Computed values

Task: estimate the MACE-MPA-0 (machine-learned potential) result for Mn3Ta5 (P4/mmm).
Answer: elastic constant C44 102.2 GPa, Poisson's ratio (Hill average) 0.332, longitudinal speed of sound in a polycrystal 5.196 km/s, transverse speed of sound in a polycrystal 2.608 km/s and elastic Debye temperature 350.5 K

Q: What does PET-OMat-S (machine-learned potential) give for Na2BaSiSe4 (I-42m)?
A: The shear modulus (Hill average) is 8.15 GPa, the Young's modulus (Hill average) is 22.18 GPa, the elastic constant C11 is 50.44 GPa, the elastic constant C12 is 13.92 GPa, the elastic constant C13 is 17.69 GPa and the elastic constant C33 is 40.58 GPa.

Q: What does MACE-MPA-0 (machine-learned potential) give for Y2Si2O7 (P21/m) (-0.5% biaxial strain in the (010) plane)?
A: The energy relative to the unstrained cell is 0.356 meV/atom and the mean in-plane stress, positive in tension is -0.852 GPa.

Q: What does SCAN+rVV10 give for blue gold (AuIn2) (+0.75% uniaxial strain parallel to [111])?
A: The volume is 22.5 Å³/atom.
Experiment gives unstrained AuIn2 (Fm-3m) a volume of 22.91 Å³/atom (diffraction).

Q: What does MACE-MPA-0 (machine-learned potential) give for Rh3Ni (P63/mmc) (at 8 GPa)?
A: The volume is 13.1 Å³/atom.

Q: What does MS2 give for Be3Hg2S3Te2 (I-4m2)?
A: The calculated smallest direct gap is 0.463 eV.

Q: What does r²SCAN give for YRu2Cd3 (P6/mmm) (at 15 GPa)?
A: The density of states within about 0.2 eV of the Fermi level is 0.833 states/eV per atom.

Q: What does r2SCAN+rVV10 give for C18H4F4N4S4 (P-1) (at 4.5 GPa)?
A: The mean electron mass is 1.37 m_e.